We ran r2SCAN+D3(BJ) on IrSnSe4 (P-1) and found that its a is 3.711 Å, its b-axis length is 6.054 Å, its c-axis lattice parameter is 6.649 Å, its volumetric mass density is 7.500 g/cc, its mean NN distance is 2.519 Å and its mean Sn–neighbor distance (6 nearest neighbors) is 2.713 Å.
We ran r2SCAN on SnSi6C (P-42m) and found that its a is 5.345 Å, its c-axis lattice parameter is 5.227 Å, its volumetric mass density is 3.327 g/cc and its mean NN distance is 2.167 Å.
We ran r2SCAN on Ca₂V₂O₇ (calcium pyrovanadate) (P1̄) ([010] axis strained uniaxially by +3%) and found that its a is 6.646 Å, its b-axis length is 7.153 Å, its c-axis lattice parameter is 7.001 Å, its volumetric mass density is 3.308 g/cc, its mean NN distance is 1.827 Å and its shortest V nearest-neighbour distance is 1.664 Å. In the lab, Ca2V2O7 (P-1) shows a = 6.668, b = 6.923, c = 7.018 Å (powder XRD, on the paper's own axes).
We ran PBEsol on CdS (cadmium monosulfide) (R3m) and found that its a is 4.120 Å, its c-axis lattice parameter is 60.48 Å, its volumetric mass density is 4.856 g/cc and its mean NN distance is 2.522 Å. In the lab, CdS (hexagonal, P63mc) shows a density of 4.82 g/cm³ (298 K).
When Co2NiGe2 (R3m) is calculated with r2SCAN, the a is 3.879 Å, the c-axis lattice parameter is 13.54 Å, the volumetric mass density is 9.086 g/cc, the mean NN distance is 2.350 Å, the shortest Ni nearest-neighbour distance is 2.353 Å and the longest Ni bond length in the first coordination shell is 2.964 Å.
We ran r2SCAN on SnGe (P-6m2) (-0.75% uniaxial strain along [0001]) and found that its a is 4.321 Å, its c-axis lattice parameter is 7.085 Å, its volumetric mass density is 5.545 g/cc, its mean NN distance is 2.560 Å, its shortest Ge nearest-neighbour distance is 2.471 Å and its longest Ge bond length in the first coordination shell is 2.649 Å.
When HfZrSi2O8 (I-4) is calculated with r2SCAN, the a is 4.729 Å, the c-axis lattice parameter is 10.50 Å, the volumetric mass density is 6.420 g/cc, the mean NN distance is 1.731 Å, the shortest Zr nearest-neighbour distance is 2.146 Å and the longest Zr bond length in the first coordination shell is 2.271 Å.
We ran r2SCAN on NaTl₃Br₄ (Cmmm) and found that its a is 9.318 Å, its b-axis length is 13.05 Å, its c-axis lattice parameter is 4.576 Å, its volumetric mass density is 5.704 g/cc, its mean NN distance is 3.183 Å and its mean Tl–neighbor distance (6 nearest neighbors) is 3.319 Å.